Computed values

| Crystal | Space group | System | Functional | Result | experimental value |
|---|---|---|---|---|---|
| ScInGaN$_{3}$ | P3m1, #156 | at 6 gigapascals | hybrid DFT (HSE06) | calculated minimum direct band gap 3.110 eV | - |
| MgWS4 | C2/c | - | evGW0@r2SCAN | calculated minimum direct band gap 1.820 eV | - |
| SnSi$_{4}$O$_{9}$ | C2, #5 | using the SnGe$_{4}$O$_{9}$ cell parameters | AK13 | calculated minimum direct band gap 4.938 eV | - |
| CO$_{2}$ | P4$_{2}$/mnm, #136 | at 2 gigapascals | HSE06+D3 | calculated minimum direct band gap 9.039 eV | - |
| MgZn$_{3}$Te$_{4}$ | P$\bar{4}$3m, #215 | biaxially strained by -3% in the (110) plane | rSCAN | calculated minimum direct band gap 1.763 eV | unstrained MgZn3Te4 (alloy, F-43m): band gap = 2.4 eV (UV-vis-NIR transmittance) |
| AgLi$_{2}$PS$_{4}$ | I$\bar{4}$2m, #121 | +6.75% [100]/[001] shear strain | M06-2X | calculated minimum direct band gap 6.173 eV | - |
| KHBrI | Pm, #6 | - | PBE0 | calculated minimum direct band gap 5.585 eV | - |
| KLi2F3 | Immm | +1.6% biaxial strain in the (010) plane | HISS | calculated minimum direct band gap 10.54 eV; strain energy per atom 1.449 meV atom⁻¹; average in-plane normal stress (+ tensile, − compressive) 1.220 GPa | - |